At the DFT-LDA level, rock-salt VN (Fm-3m) shows a cell volume per atom of 8.3 Å³ per atom. In the lab, it shows a volume of 8.82 Å³/atom (293 K, diffraction).
According to HSE06 hybrid DFT, Sr4SbPBr2 (I-4m2) (pressurized to 2 GPa) has a theoretical E_gap of 1.60 eV.
According to r2SCAN meta-GGA, kesterite-type Cu2ZnGeTe4 ((110)-plane biaxial strain: +1%) has a cell volume per atom of 27.5 Å³ per atom.
At the r2SCAN meta-GGA level, Hg3Zn2Te5 (I-4m2) (+1.2% uniaxial strain along [001]) shows a cell volume per atom of 32.7 Å³ per atom.